Computed values

Compound	Space group	Theory	V/N [Å³ per atom]	experiment
Nb2VSn	Ama2	PBE	17.7	-
TiMo3C4	P-6m2	PBEsol	10.3	-
Cu6GaSn	P-6m2	PBEsol	13.0	-
HfZrSi2SeS	P4mm	PBE	18.0	-
B3 silver(I) chloride	-	r2SCAN+D3(BJ)	26.3	AgCl (Fm-3m): volume 21.33 Å³/atom (diffraction)
beta-molybdenum digermanide	I4/mmm	PBE	15.3	MoGe2 (Pnma): volume 15.65 Å³/atom (diffraction)
TiMoP2	Imm2	PBEsol	14.4	-
GST124 (GeSb2Te4)	R3m	rev-vdW-DF2	31.2	-